Computed values

* orthorhombic Cu₂Mg₃NiY₆ (space group Cmmm, orthorhombic): hybrid DFT (HSE06) DOS within ~0.4 eV of EF 0.561 states/eV per atom
* orthorhombic Sc₃Zr (space group Pmm2, orthorhombic): hybrid DFT (HSE06) computed energy band gap 0.00 eV
* monoclinic Cd₄SSe₃Te₂Zn₂ (space group C2, monoclinic): DFT-LDA average electron effective mass 0.06 m_e
* orthorhombic Zn₂TiO₄ (dizinc titanate) (space group Imma, orthorhombic): PET-MAD-S 1.6 (machine-learned potential) V/N 10.7 Å^3/atom [experiment: Zn2TiO4 (P4322): volume = 10.81 Å³/atom (diffraction)]
* orthorhombic Cu₂GeHgS₂Se₂ (space group Fmm2, orthorhombic): PET-OMAD-S (machine-learned potential) heat of formation -0.28 eV/atom
* orthorhombic As₂B₃In₂Sb₃ (space group Imm2, orthorhombic): DFT (PBEsol) heat of formation 0.34 eV/atom
* CaMgZn2Al (space group I-4m2), +0.75% biaxial strain in the (001) plane: hybrid DFT (HSE06) (remark: without LO-TO splitting) highest optical phonon frequency at Γ 260 cm⁻¹
* monoclinic Cl₅Fr₂Li₃ (space group C2/m, monoclinic): DFT (r2SCAN) orientationally averaged effective hole mass (harmonic average) 1.872 m_e
* NiPt5Fe2 (space group I4/mmm): DFT (r2SCAN) magnetic moment per atom 1.24 μ_B/atom
* tetragonal Mg₂SSe (space group I4₁/amd, tetragonal), 2 GPa: PBEsol+D3(BJ) computed Eg (direct) 2.253 eV
* TiMoWAl (space group P4mm): RPA@r2SCAN heat of formation -0.18 eV/atom
* TaTi3C2N2 (space group P3m1): PBEsol+DMFT long-time d-shell moment in the paramagnet (maximum over sites) 0.089 Bohr magnetons, max. instantaneous d moment 1.470 Bohr magnetons, quasiparticle mass enhancement 1.111
* wurtzite cadmium(II) sulfide: DFT (r2SCAN) a 4.164 Å, cell parameter along the c axis 6.766 Å, ρ 4.722 g/cm3, average nearest-neighbor distance 2.544 Å, mean interatomic distance between cadmium and its 4 nearest neighbouring atoms 2.546 Å [experiment: a = 4.135 Å (300 K), density = 4.82 g/cm³ (hexagonal, 298 K)]
* monoclinic Hf₃O₈Ti (space group C2/m, monoclinic): DFT (r2SCAN) computed Eg (direct) 2.966 eV
* cubic AgSnY₂ (space group Fm3̄m, cubic): PET-OMat-S (machine-learned potential) (remark: without LO-TO splitting) highest optical phonon frequency at Γ 147 cm⁻¹
* TiSiO4 (space group Cmmm): MS2 computed Eg (direct) 1.479 eV
* orthorhombic AlAs₃In₃P (space group Pmm2, orthorhombic), 1 GPa: hybrid DFT (HSE06) lowest ω_opt(Γ) (< 0 if imaginary) 50.07 cm⁻¹
* orthorhombic AlAs₂Ga (space group Pmn2₁, orthorhombic): DD-PBE0 computed Eg (direct) 1.659 eV
* orthorhombic Ag₄Al (space group Immm, orthorhombic), 10 GPa: DFT (r2SCAN) a 2.851 Å, lattice parameter b 3.827 Å, cell parameter along the c axis 14.27 Å, ρ 9.777 g/cm3, average nearest-neighbor distance 2.763 Å, shortest Al–neighbor distance in the first coordination shell 2.750 Å
* trigonal CSi₅ (space group P3m1, trigonal), 6 GPa: GFN1-xTB (tight binding) (remark: without LO-TO splitting) highest optical phonon frequency at Γ 671 cm⁻¹
* monoclinic BiPbSbZn (space group Cc, monoclinic): vdW-DF-C09 computed energy band gap 0.00 eV
* tetragonal MgPd₃Zr₂ (space group P4/mmm, tetragonal): DFT (PBEsol) (remark: without LO-TO splitting) highest optical phonon frequency at Γ 270 cm⁻¹
* tetragonal MoNb₂ (space group I4/mmm, tetragonal): DFT (PBEsol) bulk modulus B0 211 GPa
* monoclinic Na₂SScSe₃Y (space group Pm, monoclinic): hybrid DFT (HSE06) longitudinal wave velocity of the polycrystalline aggregate 4.605 km/s, transverse elastic wave velocity in the polycrystal 2.722 km/s, ΘD (elastic) 312.9 K
* tetragonal La₆MnN₂Zn (space group I4/mmm, tetragonal), +1.2% equibiaxial strain in (110): hybrid DFT (HSE06) (remark: doubtful) energy difference ΔE with respect to the unstrained lattice 2.135 meV/atom, average in-plane stress (tensile positive) 1.048 GPa
* hexagonal CCsFO₃Pb (space group P6̄m2, hexagonal), +0.5% equibiaxial strain in (0001): DFT (PBEsol) energy difference ΔE with respect to the unstrained lattice 0.130 meV/atom, average in-plane stress (tensile positive) 0.481 GPa
* cubic CuGaMgPd (space group F4̄3m, cubic): SG4 V/N 14.3 Å^3/atom
* tetragonal CdHg₂S₅Zn₂ (space group I4̄m2, tetragonal): hybrid DFT (HSE06) ρ 5.731 g/cm3, average nearest-neighbor distance 2.457 Å, a 4.020 Å, cell parameter along the c axis 28.85 Å, average S-site bond length (4 nearest neighbors) 2.477 Å
* Ca2MgCdO4 (space group Cmmm): r2SCAN+D3(BJ)-ATM Γ-point frequency of the computational cell's topmost phonon branch 542.2 cm⁻¹, energy relative to the composition-weighted average of Mg₃CdO₄ and Ca₃CdO₄ in their Cmmm forms 47.34 meV/atom
* Pd2NiSn (space group Fm-3m): v2-sregTM DOS within ~0.2 eV of EF 0.584 states/eV per atom, avg. Fermi velocity vF 5.935 10⁵ m/s
* orthorhombic Ga₃In₂N₅ (space group Imm2, orthorhombic): HSE12s computed energy band gap 1.72 eV [experiment: Ga3In2N5 (alloy, P63mc): band gap = 2.05 eV (film, optical transmission)]
* orthorhombic Bi₂Ca₈N₂SeTe (space group Amm2, orthorhombic): MACE-MPA-0 (machine-learned potential) V/N 26.1 Å^3/atom